crystal & space group & observed & theory & remark & result \\
\hline
KEr(SO4)2 & P21/c & - & DFT-r2SCAN & - & maximum phonon frequency 1268 cm^-1; maximum ω$_{LO}$(Γ) 1268 cm^-1; mean phonon frequency 480 cm^-1; first-moment Debye temperature 921 K; widest phononic band gap 323 cm^-1; zero-point energy correction 89.3 meV per atom \\
BiPtScO$_{6}$ & P4$_{2}$nm & - & DFT-r2SCAN & - & maximum phonon frequency 723 cm^-1; mean phonon frequency 363 cm^-1; first-moment Debye temperature 697 K; widest phononic band gap 91 cm^-1; zero-point energy correction 67.6 meV per atom; specific heat capacity at constant volume c$_{V}$ (T = 298 K) 0.312 J/g·K \\
Na$_{2}$Cu$_{2}$Si$_{4}$O$_{11}$ & P-1 & - & DFT-r2SCAN & - & maximum phonon frequency 1227 cm^-1; maximum ω$_{LO}$(Γ) 1226 cm^-1; mean phonon frequency 463 cm^-1; first-moment Debye temperature 887 K; widest phononic band gap 98 cm^-1; zero-point energy correction 86.0 meV per atom \\
Cu$_{2}$Cr$_{2}$O$_{7}$ & C2/c & - & r2SCAN+U & has imaginary modes; may be too low, without LO-TO splitting & maximum phonon frequency 917 cm^-1 \\
Sn$_{3}$TeSe$_{8}$ & R-3m & - & r2SCAN+rVV10 & may be too low, without LO-TO splitting & maximum phonon frequency 255 cm^-1 \\
LaGaOSe2 & Pca21 & - & DFT-r2SCAN & - & maximum phonon frequency 502 cm^-1; maximum ω$_{LO}$(Γ) 502 cm^-1; mean phonon frequency 187 cm^-1; first-moment Debye temperature 359 K; widest phononic band gap 0 cm^-1; zero-point energy correction 34.8 meV per atom \\
CrSiAsO & Pmc2$_{1}$ & - & DFT-r2SCAN & may be too low, without LO-TO splitting & maximum phonon frequency 895 cm^-1 \\
ZnS & P3m1 & ZnS (F-43m): Debye temperature = 339 K (calorimetric, low-temperature heat capacity); ZnS (phase not stated): zone-centre LO phonon = 353 cm⁻¹ (single crystal, Raman scattering) & DFT-r2SCAN & - & maximum phonon frequency 343 cm^-1; maximum ω$_{LO}$(Γ) 343 cm^-1; mean phonon frequency 214 cm^-1; first-moment Debye temperature 410 K; widest phononic band gap 65 cm^-1; zero-point energy correction 39.8 meV per atom \\